Within r2SCAN+D3(BJ), Y₂In₂Se₅S (Cm, no. 8) is found to have a formation energy of -1.43 eV/atom.
Within HSE06, InGa₅ScN₇ (R3m, no. 160) is found to have a formation energy of -0.57 eV/atom.
Within r²SCAN, Na₂LiRhH₆ (P3̄m1, no. 164) is found to have a formation energy of -0.44 eV/atom.
TaNb2VN4 (P3m1) was studied in PET-MAD-S 1.6 (machine-learned potential), where its formation energy equals -1.34 eV/atom.
Within RPA@r2SCAN, MoAl₂ (P2/m, no. 10) is found to have a formation energy of -0.10 eV/atom.
Within HSE06+D3(BJ), NbBrCl (P3m1) (remark: doubtful: the cells may be in different spin or electronic states, so their differences needn't come from the stated change) is found to have a formation energy of -1.02 eV/atom.
Within PBEsol, Ti₄TaWAl₆ (C2/m, no. 12) is found to have a formation energy of -0.32 eV/atom.
Within HSE06, NiAs-type beryllium telluride (remark: doubtful: it includes the strain energy of another functional's geometry) is found to have a formation energy of 0.06 eV/atom.
Within r²SCAN, calcium iron hydride (Fm3̄m, no. 225) is found to have a formation energy of -0.60 eV/atom.
Within LDA, ZrNb3N4 (I4/mmm) (remark: doubtful: it includes the strain energy of another functional's geometry) is found to have a formation energy of -1.59 eV/atom.
ZrMo₂N (P4/nmm, no. 129) was studied in PET-MAD-S 1.6 (machine-learned potential), where its formation energy equals -0.95 eV/atom.
CaTlO₆Br (P312, no. 149) was studied in MACE-MPA-0 (machine-learned potential), where its formation energy equals -0.76 eV/atom.
Within vdW-DF2, BAl3N3P (Amm2) is found to have a formation energy of -1.08 eV/atom.
BaAuCuGe2 (I-4m2) was studied in HSE06 (remark: doubtful: it includes the strain energy of another functional's geometry), where its formation energy equals -0.41 eV/atom.
AuPt₂Zn (I4̄m2, no. 119) was studied in MACE-MPA-0 (machine-learned potential), where its formation energy equals -0.20 eV/atom.
Within PET-OMat-S (machine-learned potential), Hf₃Zn₂Ga (P4/mmm, no. 123) is found to have a formation energy of -0.24 eV/atom.
Within r2SCAN+rVV10, InB₃P₃Sb (P3m1, no. 156) is found to have a formation energy of 0.10 eV/atom.
Within BEEF-vdW, AsTe₂ (C2/m, no. 12) is found to have a formation energy of 0.05 eV/atom.
Within HSE06, BePd₂ (I4/mmm, no. 139) is found to have a formation energy of -0.63 eV/atom.
Within PET-MAD-S 1.6 (machine-learned potential), Pb₂HgSe₂Te (P3̄m1, no. 164) is found to have a formation energy of -0.42 eV/atom.
Mg3ZnO4 (I4/mmm) was studied in PBEsol, where its formation energy equals -2.42 eV/atom.
Within PBEsol, La₄NiIr₃ (Pm, no. 6) is found to have a formation energy of -0.42 eV/atom.
MoNiGe (Pnma) was studied in r²SCAN, where its formation energy equals -0.19 eV/atom.
Within AM05, WAl (Fd3̄m, no. 227) is found to have a formation energy of -0.03 eV/atom.
Within PET-OMat-S (machine-learned potential), HfIn₂N₂ (Pm, no. 6) (remark: doubtful: it includes the strain energy of another functional's geometry) is found to have a formation energy of -0.41 eV/atom.
GdAgO₂ (R3̄m, no. 166) was studied in SOGGA, where its formation energy equals -2.20 eV/atom.
RuAl (P4/mmm) was studied in LDA, where its formation energy equals -0.65 eV/atom. In experiments on RuAl (Pm-3m), the formation enthalpy is -124.1 kJ/mol (powder, direct synthesis calorimetry).
Cu₄Zn₂Ge₂Se₅S₃ (P1, no. 1) was studied in PET-OMat-S (machine-learned potential), where its formation energy equals -0.39 eV/atom.
MgAgZn₂ (I4/mmm, no. 139) was studied in HSE06, where its formation energy equals -0.08 eV/atom.
Within r²SCAN, InGa3Al2P6 (Pmm2) is found to have a formation energy of -0.56 eV/atom.
Within HSE06, ScHf₂Pt₃ (P4/mmm, no. 123) is found to have a formation energy of -1.17 eV/atom.
Within r2SCAN+D4, InAl₂GaP₂Bi₂ (Amm2, no. 38) (remark: doubtful: it includes the strain energy of another functional's geometry) is found to have a formation energy of -0.15 eV/atom.